CrMo7 in R-3m, rhombohedral, neutral missing Mo atom (VMo) (site 1 of 3), 32-atom supercell | r2SCAN | avg. 1NN radial relaxation around the defect (+ outward, − inward): -0.020 Å | largest displacement magnitude among host-lattice atoms: 0.069 Å
BaSiO3 in P2_12_12_1, orthorhombic, Lu replacing Ba (LuBa), 25% Lu substitution | r2SCAN | theoretical widest band gap in the vicinity of the Fermi level: 3.889 eV | theoretical occupied-unoccupied gap: 0.000 eV
Fe5Hf in F-43m, cubic, Zr replacing Hf (ZrHf), 1-in-4 replacement | PBEsol | lattice constant a: 6.703 Å | doped-site bond distance d_avg, averaged over the 16 nearest neighbours: 2.819 Å | volumetric strain based on volume per atom: 0.333 %
Zr8CN7 in P4/mmm, tetragonal, neutral missing N atom (VN) (site 1 of 4), 32-atom supercell | HSEsol | density of states within about 0.4 eV of the Fermi energy: 0.288 states/eV per atom
AlGaIn4P6 in P3m1, trigonal, neutral missing P atom (VP) (site 4 of 6), 48-atom supercell | PBEsol (remark: doubtful) | cell spin magnetic moment: 0.109 μB | largest atomic spin magnetic moment: 0.015 μB
(110) Co2NbMg surface in P4/mmm, tetragonal, 8.6 Å thick film | PBEsol | net spin moment: 0.00 μ_B/atom
MgZrN2 in I41/amd, (110) surface, 4.7 Å film | PET-OMAD-S (machine-learned potential) | γ_surf: 2.88 J/m^2
SnZr4 in Imma, orthorhombic, Y replacing Zr (YZr) (11-fold site), 12.5% Y substitution | r2SCAN | lattice constant a: 4.984 Å | cell length b: 6.189 Å | c lattice constant: 14.89 Å | doped-site bond distance d_avg, averaged over the 11 nearest neighbours: 3.192 Å | volumetric strain based on volume per atom: 2.929 %
α-PbO2 in Pbcn, orthorhombic | r2SCANh (remark: doubtful: the cell isn't fully relaxed) | theoretical occupied-unoccupied gap: 0.049 eV
AuLuBaTe3 in Cmcm, orthorhombic | PBEsol | electron effective mass m*: 0.52 m0
(110) ordered Ga0.5Al0.5Sb surface in I-42d, tetragonal, 17.4 Å thick film | HSE06 | theoretical lowest direct band-gap energy E_dir: 1.499 eV
(001) Ni4Co4Fe surface in I4/mmm, tetragonal, 5.2 Å thick film | r2SCAN | density of states within about 0.2 eV of the Fermi energy: 0.997 states/eV per atom | degree of spin polarisation around E_F: -74.86 % | largest atomic spin magnetic moment: 3.290 μB
Ti4Sr5BaO14 in Cmmm, orthorhombic | SevenNet-0 (machine-learned potential) | Hill shear modulus: 64.11 GPa | modulus of elasticity (Hill average): 165.6 GPa | ω_max(Γ) of the simulation cell: 749.6 cm-1 | mixing enthalpy with respect to I4/mmm Sr3Ti2O7 and I4/mmm Ba3Ti2O7: 3.098 meV/atom | isotropic Poisson ratio (VRH): 0.291 | isotropic aggregate V_P: 6.544 km s⁻¹
wurtzite GaP in P6_3mc, hexagonal, B replacing Ga (BGa), 1-in-18 replacement | r2SCAN+rVV10 | substitution energy E_sub: 1.20 eV
ZrY2CaAs4 in P2/m, monoclinic, Si replacing As (SiAs) (next to 1 Ca, 3 Y and 2 Zr), 1-in-16 replacement | r2SCAN | substitution energy E_sub: 2.32 eV
(101) RuBaP surface in P4/nmm, tetragonal, 14.9 Å thick film | optB88-vdW | work function Φ: 3.33 eV
MnCoSn4 in C2/m, Rh substituting for Co, 1 in 4 | vdW-DF2 (remark: doubtful) | density of states within about 0.4 eV of the Fermi energy: 0.540 states/eV per atom | degree of spin polarisation around E_F: -1.38 % | cell spin magnetic moment: 0.117 μB | largest atomic spin magnetic moment: 3.712 μB
La2Mg5Ca in C2/m, monoclinic, neutral missing La atom (VLa), 32-atom supercell | r2SCAN+rVV10 | density of states within about 0.4 eV of the Fermi energy: 0.789 states/eV per atom
VW2GeSi5 in Fmm2, (010) surface, 6.8 Å film | SG4 | density of states within about 0.2 eV of the Fermi energy: 0.675 states/eV per atom
ZnCN2 in I-42d, (110) surface, 15.5 Å film | PBEsol | ionization energy: 6.14 eV
MgAg2SnTe4 in I-4, Cd substituting for Ag (site 2 of 2), 1 in 8 | BEEF-vdW (remark: doubtful: it includes the strain energy of another functional's geometry) | substitution energy E_sub: -0.47 eV
PdTiSi in P-62m, hexagonal | LDA | density of states within about 0.4 eV of the Fermi energy: 0.654 states/eV per atom
ordered Hf0.375Zr0.625N in P-1, triclinic, S replacing N (SN) (site 2 of 4), 1-in-16 replacement | r2SCAN | density of states within about 0.4 eV of the Fermi energy: 0.290 states/eV per atom
ZnNi6Hf in P-6m2, hexagonal | HSE06 | density of states within about 0.4 eV of the Fermi energy: 0.285 states/eV per atom | degree of spin polarisation around E_F: -12.95 % | largest atomic spin magnetic moment: 0.396 μB
(110) Ga2CoRu surface in Fm-3m, cubic, 10.3 Å thick film | r2SCAN+rVV10 | work function Φ: 4.86 eV
ordered W0.375Mo0.625 in Pmm2, orthorhombic, Cr replacing Mo (CrMo) (site 4 of 5), 10% Cr substitution | r2SCAN | density of states within about 0.4 eV of the Fermi energy: 0.509 states/eV per atom
Ni2ZrCaSb2 in R3m, rhombohedral | r2SCAN (remark: doubtful: the gap is so narrow that the bands may be inverted) | electron effective mass m*: 0.49 m0
(100) Ni5ZrB2 surface in Immm, orthorhombic, 5.1 Å thick film | LDA | density of states within about 0.2 eV of the Fermi energy: 0.644 states/eV per atom
V5Si3 in P6_3/mcm, hexagonal | r2SCAN | density of states within about 0.4 eV of the Fermi energy: 0.866 states/eV per atom
CoPdNi2 in P4/mmm, (110) surface, 9.1 Å film | PBEsol+SOC | work function Φ: 4.96 eV
WSSe in Pnnm, sheet, 2 layers | sX-LDA | theoretical lowest direct band-gap energy E_dir: 1.841 eV; vs lab value: WSSe (alloy, P63/mmc): optical gap 1.77 eV (1 layer, micro-photoluminescence peak)
Ni3Fe5Mn2 in P2/m, monoclinic | PBEsol (remark: doubtful) | density of states within about 0.4 eV of the Fermi energy: 1.095 states/eV per atom | degree of spin polarisation around E_F: -7.16 % | largest atomic spin magnetic moment: 2.486 μB